DFT results

formula, space group, system, method, remark, result, observed
SiSe2, I-42d, at 6 GPa, HSE06, -, calculated band gap 2.49 eV, SiSe2 (phase not stated) at ambient pressure: band gap 2.4 eV
cubic Na3AuO, Pm-3m, -, PBEsol, doubtful, "ε∞ (isotropic average) 6.458; n_avg (long-wavelength limit, mean over directions) 2.541", -
fluorite zirconium(IV) oxide, -, -, GAM, -, calculated smallest direct gap 3.708 eV, "ZrO2 (monoclinic, P21/c): smallest direct gap 5.3 eV (electron energy loss spectroscopy)"
trigonal K3Ta2BiO9, P-3m1, -, PBEsol, -, static εr 44.7, -